Pb2SmAl3O8 (Pn-3m): calculated and measured properties

Volume
- calculated, r²SCAN: 15.34 Å³/atom
- lab: 15.22 Å³/atom (diffraction)